Simulation summary

formula  symmetry  case  theory  remark  result  experiment
Ti2SiGe  C2/m  (100) surface, 6.5 Å film  r2SCAN meta-GGA  -  E_vac − EF 3.6 eV  -
MnFeCo  I4mm  -  GGA-PBE  -  density of states N(E) averaged over approximately EF ± 0.2 eV 1.057 states/eV per atom; avg. Fermi velocity vF 2.961 10⁵ m/s; spin polarisation near the Fermi level 40.42 %; largest local spin magnetic moment μ_spin 2.521 Bohr magnetons  -
hafnium tin sulfide (HfSn₂S₆)  C2/m, No. 12  isolated sheet, 1 layer  PBE+D3(BJ)  -  average nearest-neighbor distance 2.562 Å; thickness excluding van der Waals radii 2.973 Å; a 3.641 Å; length of lattice vector b 19.04 Å  -
MgZnSSe  I2₁2₁2₁, No. 24  -  PET-OMat-S+D3(BJ) (machine-learned potential)  -  formation enthalpy -1.0 eV/atom  -
Li4Ag2PbBi  R3m  Al substituting for Li (next to 4 Ag and 4 Li), 1 in 16  PET-OMAD-S (machine-learned potential)  -  energy of substitution 1.0 eV  -
rhombohedral perovskite LaAlO₃  -  (112̄0) surface plane, 5.4 Å film  PBE+D3  -  VBM depth below vacuum 5.8 eV  -
Ga₃Te₂Se  C2/m, No. 12  -  r2SCAN+D3(BJ)  -  atomic volume 29 A^3/atom  -
LuInScAlO₆  R3, No. 146  neutral In_Al center, 40-atom cell  r2SCAN meta-GGA  -  mean outward relaxation of the nearest neighbours around the defect 0.175 Å; max. displacement of host atoms 0.226 Å  -
ordered In₀.₂₅Ga₀.₇₅Sb  P4̄3m, No. 215  neutral Liᵢ center, 32-atom cell  PBE+D2  -  theoretical energy gap between occupied and unoccupied states 0.000 eV  -
aluminum indium arsenide (AlIn₅As₆)  Cm, No. 8  -  GGA-PBEsol  doubtful  GH 24.16 GPa; polycrystalline Young's modulus (Hill) 63.50 GPa; Poisson's ratio (Voigt–Reuss–Hill average) 0.314; empirical Vickers hardness estimate 3.648 GPa; aggregate compressional wave velocity VP 4.087 km s⁻¹; transverse sound velocity vt of the polycrystalline aggregate 2.127 km s⁻¹  -
HfZrSeS₃  -  isolated sheet  GGA-PBEsol  -  average nearest-neighbor distance 2.553 Å; thickness excluding van der Waals radii 3.060 Å; a 3.645 Å; length of lattice vector b 6.299 Å; mean bond length at the S site for 3-fold coordination 2.539 Å; mean bond length at the Se site for 3-fold coordination 2.670 Å  -
face-centered cubic Co  -  -  GGA-PBE  -  magnetic moment 1.7 μB per atom  saturation moment per atom = 1.75 μB (fcc, 0 K)
1T-VTe₂  -  -  DFT-LDA  -  magnetic moment 0.2 μB per atom  -
L1₁-ordered PtCu  -  -  PW91  doubtful  density of states N(E) averaged over approximately EF ± 0.2 eV 0.429 states/eV per atom  -
Ti₂CN  P4/mmm, No. 123  neutral V_C center, 32-atom cell, from the pure elements  GGA-PBEsol  -  E_form 0.8 eV  -
titanium vanadium oxide (TiVO₄)  Pmn2₁, No. 31  (100) surface plane, 4.4 Å film  GGA-PBE  -  electron affinity χ 5.3 eV  -
WC-type NbN  P6̄m2, No. 187  (112̄0) surface plane, 5.9 Å film  GGA-PBE  -  surface energy 2.8 J/m^2  -
lithium cadmium chloride (Li₆CdCl₈)  Fm3̄m, No. 225  -  PBEsol+D3(BJ)  -  average electron effective mass 0.42 m0  -
zincblende CuCl  -  (110) surface plane, 7.7 Å film  GGA-PBE  -  surface energy 0.0 J/m^2  -
ε-GaTe  -  isolated sheet, 1 layer  HSE06@PBE  -  theoretical Eg^dir 2.619 eV  GaTe (P63/mmc): smallest direct gap = 1.45 eV (film, optical transmission)
Sb2S3  Pnma  sheet, 1 layer  PBE0@PBE  -  electron affinity χ 3.6 eV  -
intermetallic Pd₃Zn  P6₃/mmc, No. 194  neutral V_Pd center, 24-atom cell  GGA-PBE  -  mean outward relaxation of the nearest neighbours around the defect -0.042 Å; max. displacement of host atoms 0.133 Å  -
ordered FeS₀.₅Se₀.₅  P2₁/m, No. 11  -  r2SCAN+rVV10  doubtful: it includes the strain energy of another functional's geometry  formation enthalpy -0.2 eV/atom  -
Si  C2/m, No. 12  neutral V_Si center (site 3 of 4), 48-atom cell  HSE06 hybrid DFT  -  largest local spin magnetic moment μ_spin 0.021 Bohr magnetons  -